Task: estimate the PET-OMAD-S (machine-learned potential) result for Ta₁₂AlSi₅C₆ (P-62m).
Answer: shear modulus (VRH average) 100.9 GPa, Young's modulus E in the Hill approximation 260.1 GPa, elastic stiffness coefficient c11 290.1 GPa, elastic stiffness coefficient c12 126.9 GPa, elastic stiffness coefficient c13 179.4 GPa and elastic stiffness coefficient c33 307.1 GPa

Task: estimate the HSE12 result for ScCuZnAl (F-43m).
Answer: D(E) averaged from about 0.2 eV below to about 0.2 eV above EF 0.224 states/eV per atom, Fermi velocity averaged over the Fermi surface 10.45 10⁵ m/s, shear modulus (VRH average) 54.46 GPa, Young's modulus E in the Hill approximation 138.0 GPa, elastic stiffness coefficient c11 141.8 GPa and elastic stiffness coefficient c12 77.28 GPa

Task: estimate the HISS result for Pr2Fe2O3Se2 (I4/mmm) (+1.5% biaxial strain in the (001) plane).
Answer: net magnetic moment μ 1.33 μB/atom

Q: What does MACE-MPA-0 (machine-learned potential) give for RhRu₇ (Fm-3m)?
A: The formation energy per atom is 0.11 eV per atom.

Task: estimate the PET-OMat-S (machine-learned potential) result for CoNi₂Cu₃Al₆ (Pm) (remark: without LO-TO splitting).
Answer: ω_max(Γ) 346 1/cm

Task: estimate the r²SCAN result for In₂NBi (P3m1) (constrained to the In₂NSb lattice).
Answer: avg. NN distance rNN 2.491 Å and average first-shell bond length around the Bi site 3.325 Å

Task: estimate the PET-OMat-S (machine-learned potential) result for Pb2Sn2HgS5 (Cm) (+1% biaxial strain in the (001) plane).
Answer: volume 26.8 Å3/atom

Q: What does GGA-PBEsol give for Zr₂Si (dizirconium silicide) (I4/mcm) (under uniaxial strain of +0.75% in the [001] direction)?
A: The volume is 18.9 Å3/atom.
As measured, unstrained Zr2Si (I4/mcm) has a volume of 19.29 Å³/atom (diffraction).

Task: estimate the rev-vdW-DF2 result for Mg₄SnS₃Te₂ (R3m).
Answer: formation energy per atom -1.06 eV per atom

Task: estimate the HSE result for RhFe₇ (Fm-3m).
Answer: D(E) averaged from about 0.2 eV below to about 0.2 eV above EF 0.442 states/eV per atom, spin polarization near the Fermi level -61.95 % and maximum local spin moment 3.271 μ_B

Task: estimate the GGA-PBEsol result for TiNb₂Si₂C₅ (P3m1).
Answer: volume 12.2 Å3/atom

Q: What does r²SCAN+rVV10 give for Ge2W2S3Se5 (P3m1)?
A: The D(E) averaged from about 0.4 eV below to about 0.4 eV above EF is 0.290 states/eV per atom.